First-principles data

r2SCAN+rVV10 run on orthorhombic CuS (Cmcm) finished: density = 4.81 g/cm³, energy above competing phases = 7 meV/atom, cohesive energy = 3.89 eV/atom, states at Fermi level = 0.28 per eV per atom; vs expt.: CuS (P63/mmc): cohesive energy 670.2 kJ/mol (298.15 K, atomisation enthalpy at 298 K); CuS (covellite, P63/mmc): density 4.7 g/cm³ (specific gravity)
r2SCAN+D4 run on trigonal Bi₂Ge₂Te₅ finished: density = 7.08 g/cm³, energy above competing phases = 43 meV/atom; vs expt.: density 7.244 g/cm³ (trigonal, calculated from lattice parameters)
Boltzmann equation in r2SCAN+rVV10 run on ordered chalcopyrite zinc tin phosphide, temperature: 300, grain: 1 finished: mean lattice thermal conductivity at 300 K by the Boltzmann equation in r2SCAN = 40.35 W/(m K), lattice thermal conductivity in its worst direction at 300 K by the Boltzmann equation in r2SCAN = 39.92 W/(m K), ratio of the best direction's lattice thermal conductivity to the worst's at 300 K by the Boltzmann equation in r2SCAN = 1.03, mean width of the phonons, as a share of their frequency, at 300 K by the Boltzmann equation in r2SCAN = 0.34 %, share of the lattice thermal conductivity that is tunnelling between modes at 300 K by the Boltzmann equation in r2SCAN = 0.43 %, mean lattice thermal conductivity in grains of 1 nm at 300 K by the Boltzmann equation in r2SCAN = 0.597 W/(m K); vs expt.: thermal conductivity 4.2 W/(m K) (polycrystal, 300 K, flash thermal diffusivity)
DD-r2SCANH with spin-orbit coupling run on Zn3V2O8 (Cmce) finished: excess of the least direct gap over the band gap by DD-r2SCANH = 0.07 eV